First-principles data

## tetragonal BaFe2As2 [I4/mmm], -0.5% biaxial strain in the (001) plane
PET-MAD-S 1.6 (machine-learned potential) results
volume: 19 Å³/atom
expt.: unstrained BaFe2As2 (I4/mmm): volume 20.43 Å³/atom (293 K, diffraction)

## MgZnO2 [P3m1], +2% biaxial strain in the (0001) plane
PBE0@PBE results
calculated smallest direct gap: 4.164 eV
expt.: MgZnO2 (alloy, P63mc): band gap 4.5 eV (film)

## SiGeP2O [#4], (010) in-plane biaxial strain of +1.5%
GGA-PBEsol results
calculated band gap: 1.1 eV

## NbTaC [#160]
SevenNet-0 (machine-learned potential) results
formation energy: -0.6 eV/atom

## AlCu [Pmmn]
GGA-PBEsol results
remark: doubtful
mean Fermi velocity: 8.025 10⁵ m/s

## Ca2ZrTiO6 [#123]
GGA-PBEsol results
volume: 13 Å³/atom

## YAlO3 [#155]
vdW-DF-cx results
remark: doubtful
hole mass (harmonic mean over directions): 1.742 m_e

## defect chalcopyrite HgGa2S4
GGA-PBEsol results
lattice constant a: 5.511 Å
lattice constant c: 10.23 Å
density: 5.004 g/cm³
mean distance to the nearest neighbour: 2.322 Å
shortest distance from Ga to its first shell of neighbours: 2.286 Å
longest distance from Ga to its first shell of neighbours: 2.288 Å
expt.: a = 5.507, c = 10.23 Å (defect chalcopyrite, 298 K), density 5 g/cm³ (defect chalcopyrite)

## In5GaAs6 [#8]
r²SCAN results
lattice constant a: 22.18 Å
lattice constant b: 4.271 Å
lattice constant c: 7.395 Å
density: 5.498 g/cm³
mean distance to the nearest neighbour: 2.580 Å
β of the conventional cell: 109.5 °

## TiReS2Se2 [#156]
PBE+D3(BJ) results
largest spin moment on one atom: 0.367 μB

## Rb2AuSbI6 [P4/mmm]
WC results
formation energy: -1.1 eV/atom

## Ge5SiN8 [I-4], +1% biaxial strain in the (001) plane
r²SCAN results
lattice constant a: 6.833 Å
lattice constant c: 6.635 Å
density: 5.395 g/cm³
mean distance to the nearest neighbour: 1.808 Å
shortest distance from N to its first shell of neighbours: 1.756 Å
longest distance from N to its first shell of neighbours: 1.869 Å

## ZrGeO4 [#65], lattice parameters set to ZrSiO4 values
GGA-PBE results
calculated smallest direct gap: 1.675 eV

## AsSbSe2Te [#160]
PBE+D3(BJ) results
volume: 26 Å³/atom

## TiTaNbRu3 [Amm2], -1.2% biaxial strain in the (010) plane
PET-OMAD-S (machine-learned potential) results
energy relative to the unstrained cell: 4.533 meV/atom
mean in-plane stress, positive in tension: -4.143 GPa

## ZrTaSi2 [Pm]
rSCAN results
calculated band gap: 0.0 eV

## MgZn3S4 [#156], (0001) in-plane biaxial strain of +1%
GGA-PBEsol results
volume: 20 Å³/atom

## Cd4PTe2Br [#25], +2.4% strain applied along the [100] axis
GGA-PBE results
mean electron effective mass: 0.07 m_e

## SiC [Amm2]
GLLB-SC results
calculated smallest direct gap: 0.786 eV
expt.: SiC (3C, F-43m): smallest direct gap 6.0 eV (298 K)

## zinc-blende CdS [#216], +3% (111) biaxial strain, out-of-plane dimension fixed
GW (G₀W₀@PBE) results
calculated band gap: 1.5 eV
expt.: unstrained CdS (sphalerite, F-43m): band gap 2.42 eV (298 K)

## RhCoAl2 [#123]
r²SCAN results
net magnetic moment: 0.1 μB/atom

## AlBN2 [#8]
PW91 results
remark: doubtful
hole mass (harmonic mean over directions): 0.961 m_e

## zinc-blende AlSb, (001) in-plane biaxial strain of +0.8%
MACE-MPA-0 (machine-learned potential) results
volume: 30 Å³/atom
expt.: unstrained AlSb (F-43m): volume 28.86 Å³/atom (diffraction)

## MgCdZn2O4 [#38], (001) in-plane biaxial strain of -1.2%
HSE06@PBE results
calculated smallest direct gap: 2.232 eV

## PbBi5 [#189], at 4.5 GPa
GGA-PBEsol results
lattice constant a: 5.969 Å
lattice constant c: 5.472 Å
density: 12.31 g/cm³
mean distance to the nearest neighbour: 3.382 Å
shortest distance from Pb to its first shell of neighbours: 3.386 Å
longest distance from Pb to its first shell of neighbours: 3.446 Å

## HfTiSnSiO8 [I-4m2], at 16 GPa
SevenNet-0 (machine-learned potential) results
volume: 11 Å³/atom

## NbSi2C3 [#44]
SevenNet-l3i5 (machine-learned potential) results
lowest optical phonon at the zone centre (negative if imaginary): 168.4 cm⁻¹

## Sb2Se2Te, sheet
r²SCAN results
remark: doubtful
electron affinity: 4.2 eV

## KNi2F5 [#74]
PBE+U results
net magnetic moment: 0.5 μB/atom

## rock-salt VN [Fm-3m]
PW91 results
bulk modulus: 320 GPa
expt.: VN (B1, Fm-3m): bulk modulus 268 GPa (film on MgO substrate)

## LuTiFe11C [#44]
GGA-PBE results
net magnetic moment: 1.5 μB/atom

## GaBNP [#187]
revPBE results
calculated band gap: 0.3 eV